DFT results

TiPd2In in Fm-3m | BEEF-vdW | formation energy -0.53 eV per atom
HfPSe in Immm | HSE06 hybrid DFT | volume 18.7 Å³ per atom
KRbTeSe in P3m1 | MGGAC | hole mass (harmonic mean over directions) 1.396 m_e
ZrSi5C6 in R3 | DFT (PBEsol) | bulk modulus 202 GPa
Zn4SSeTe2 in Cm, -1.5% uniaxial strain parallel to [010] | N12 | volume 24.3 Å³ per atom
Co2AlSi in Fm-3m, +1.6% equibiaxial strain in (110), other strain components zero | HISS | theoretical band gap 0.00 eV
AgCuSn in Amm2 | SCAN+rVV10 | density of states within about 0.2 eV of the Fermi level 0.315 states/eV per atom | mean Fermi velocity 10.09 10⁵ m/s
AgCuBi2S2Te2 in C2 | DFT-LDA | volume 27.9 Å³ per atom
tetragonal perovskite barium metaplumbate, biaxially strained by +1% in the (100) plane | DFT (PBEsol) | volume 15.8 Å³ per atom; vs experiment: unstrained BaPbO3 (C2/m): volume 15.47 Å³/atom (diffraction)
Ta5Ni in C2/m | PBEsol+DMFT | largest lasting moment of a d shell in the paramagnet 0.105 μB | largest instantaneous moment of a d shell 1.079 μB | mass enhancement of the quasiparticles 1.069
TiRhAg2 in I4/mmm, at 4.5 gigapascals | HSE06 hybrid DFT | volume 15.2 Å³ per atom
BaAu2O4 in I41/a, +2.4% uniaxial strain along [001] | PBE0 | theoretical band gap 3.69 eV
SrLa2S2F4 in I4/mmm, biaxially strained by +1% in the (001) plane | HSE06 hybrid DFT | theoretical band gap 2.78 eV
TaCr2Mn in F-43m, biaxially strained by +1.2% in the (111) plane | DFT (PBEsol) | density of states within about 0.2 eV of the Fermi level 0.681 states/eV per atom | mean Fermi velocity 2.371 10⁵ m/s | energy relative to the unstrained cell 3.892 meV/atom | mean in-plane stress, positive in tension 4.087 GPa
RaAlO6I in P312 | MGGAC | theoretical band gap 3.88 eV
MgTiCu4 in Cmmm, in the unit cell of MgTiAu4 | r2SCAN meta-GGA | lowest optical phonon at the zone centre (negative if imaginary) 26.16 cm⁻¹